r²SCAN+rVV10 run on ScTeCl, sheet, +1% uniaxial strain along a shortest lattice vector finished: ionization potential = 7.2 eV
PBEsol run on ordered Mg₀.₂₅Zn₀.₇₅O (P3m1, #156), ε_biax = -0.5% in the (112̄0) plane finished: volume = 12 Å³ per atom
LDA run on SrNbO₃ (P4/mbm, #127), uniaxial strain ε = +0.8% along [001] finished: volume = 13 Å³ per atom [observed: unstrained SrNbO3 (Pnma): volume = 13.07 Å³/atom (diffraction)]
PBEsol run on zinc-blende GaP (F-43m), -1% uniaxial strain along [110] finished: volume = 20 Å³ per atom [observed: unstrained GaP (F-43m): volume = 20.24 Å³/atom (diffraction)]